Simulation summary

At the r2SCANh level, the neutral point defect V_P (next to 4 Ga) in ordered Ga0.75Al0.25P (I2_12_12_1) (32-atom supercell) shows a calculated gap between filled and empty levels of 0.000 eV and a largest spin moment on one atom of 0.082 μB. According to r2SCAN+D3(BJ)+SOC, BiInS (C2/m) has a volume of 30 Å³/atom. According to r2SCAN+rVV10, Sr2MnReSi2 (P-4m2) has a net magnetic moment of 0.5 μB/atom. At the SCAN+rVV10 level, Br2ClZr (Cmcm) (remark: doubtful: the cell's symmetry or starting geometry may have kept it from a lower structure) shows a density of states within about 0.4 eV of the Fermi level of 0.529 states/eV per atom. At the PBEsol level, InO4W (Cmmm) shows a volume of 12 Å³/atom. At the PET-MAD-S 1.6 (machine-learned potential) level, ordered ScRu2Ga0.5Al0.25In0.25 (I4/mmm) shows a shear modulus (Hill average) of 65.23 GPa, a Young's modulus (Hill average) of 172.1 GPa, a highest zone-centre vibration of the computed cell of 293.4 cm⁻¹, an energy of mixing from Sc2Ru4GaAl and Sc2Ru4GaIn in the P4/mmm structure of 1.052 meV/atom, a Poisson's ratio (Hill average) of 0.319 and a longitudinal speed of sound in a polycrystal of 5.318 km/s. According to PBEsol, the neutral point defect V_N (next to 4 Hf and 2 Ti) in ordered Hf1.5Ti0.5N (Amm2) (24-atom supercell) has a density of states within about 0.4 eV of the Fermi level of 0.546 states/eV per atom. According to r2SCAN, the (110) facet of Mo10Ta (C2/m) (film thickness 8.3 Å) has a mean distance to the nearest neighbour of 2.568 Å, a distance between the film's outermost nuclei of 7.386 Å and a shortest distance between two atoms of 2.445 Å. According to HSE06, NiAs-type magnesium selenide (P6_3/mmc) has a volume of 20 Å³/atom. At the LDA level, Ag4AlCu4 (Cm) shows a density of states within about 0.4 eV of the Fermi level of 0.305 states/eV per atom. According to BEEF-vdW, ordered Mg3PdAl0.5Ga0.5 (Pmm2) (remark: doubtful: it relaxed to a cell whose proportions differ from the given one's by over 8%) has a volume of 20 Å³/atom. According to r2SCAN, P substituting for N (next to 4 In, 1 Sc and 1 Y) in YScIn2N4 (Cmmm) (1 in 16) has a lattice constant a of 6.675 Å, a lattice constant b of 9.624 Å, a lattice constant c of 3.335 Å, a mean distance from the doped site to its 6 nearest neighbours of 2.543 Å and a change in volume per atom of 4.231 %. According to HSE06+D3(BJ), SnS2 (R-3m) has a calculated widest gap near the Fermi level of 1.865 eV and a calculated gap between filled and empty levels of 1.865 eV. In experiments on SnS2 (P-3m1), the band gap is 2.34 eV (indirect absorption edge at 5-300 K). According to r2SCAN, a slab cut parallel to the (001) plane of BaIn2Rh (thickness of about 8 Å, with substitution of the outermost In by Al) has a work function of 3.7 eV. At the MACE-MPA-0 (machine-learned potential) level, Au4GeSr5 (P4/mmm) shows a formation energy of -0.7 eV/atom. According to HSE12s, the (100) surface of YTe2 (P4/nmm) (19.7 Å film) has a work function of 5.5 eV. According to HSE06, half-Heusler PtSbTb (remark: doubtful) has a calculated band gap of 0.8 eV. At the r2SCAN level, a neutral Te-on-Se antisite (next to 2 Mo and 1 Nb) in a sheet of NbMo2Se4Te2 (27-atom cell) shows a height between the outermost atoms of 3.956 Å, a mean outward shift of the defect site's first shell of neighbours of 0.027 Å and a largest shift of a host atom of 0.106 Å. At the r2SCAN level, the (100) facet of Mo4TaW4 (I4/mmm) (film thickness 9.5 Å) shows a mean distance to the nearest neighbour of 2.645 Å, a distance between the film's outermost nuclei of 7.765 Å and a shortest distance between two atoms of 2.539 Å. At the r2SCAN level, the neutral point defect Hf_i in GaHf3N (Cmcm) (30-atom supercell) shows a density of states within about 0.4 eV of the Fermi level of 0.453 states/eV per atom. At the r2SCAN level, the (100) surface of Co3NiSiGe (Pmn21) (3.7 Å film) shows a surface energy of 1.7 J/m2. According to HSE06, the (110) facet of ordered Hf1.5Zr0.5Co (Pmc2_1) (film thickness 11.4 Å) (remark: doubtful: it includes the strain energy of another functional's geometry) has a surface energy of 2.2 J/m2. At the SOGGA11 level, Ti2CuAlPt (Amm2) (remark: doubtful: it includes the strain energy of another functional's geometry) shows an energy of mixing from Ti2CuAl2 and Ti2CuPt2 in the I4mm structure of -47.44 meV/atom. According to TASK, the (001) facet of rubidium silanide (P2_1/m) (film thickness 13.2 Å) has a calculated smallest direct gap of 3.376 eV. According to PBEsol, the neutral point defect V_Al (5-fold site) in Al3La2SiZn4 (P-4m2) (supercell size: 40 atoms, reference: pure elements) (remark: doubtful) has a formation energy of 1.3 eV. At the PBEsol level, Ag2AuCu3I8 (C2) shows a calculated band gap of 0.0 eV. At the r2SCAN level, the (010) facet of AuBiCaSe3 (P2_1/m) (film thickness 4.0 Å) shows an electron affinity of 4.0 eV. At the PBEsol level, a 2D sheet of ordered Hf0.5Zr0.5STe shows a calculated band gap of 0.0 eV. At the HSE06+D3(BJ) level, the point defect F_O (site 1 of 4) in CdO4Sn3 (P2_1/m) (substitution level 1/16) (remark: doubtful: it includes the strain energy of another functional's geometry) shows a substitution energy of -1.3 eV. According to PBEsol+DMFT, β-Mn-type Co2Mo3N has a largest lasting moment of a d shell in the paramagnet of 0.523 μB and a largest instantaneous moment of a d shell of 1.754 μB. At the BEEF-vdW level, the point defect Hf_Sc in BiO6Ru2Sc (R3) (substitution level 1/4) (remark: doubtful: it includes the strain energy of another functional's geometry) shows a substitution energy of 0.0 eV. According to PET-OMat-S (machine-learned potential), the (10-10) facet of InRhY (P-62m) (film thickness 12.8 Å) has a surface energy of 1.1 J/m2.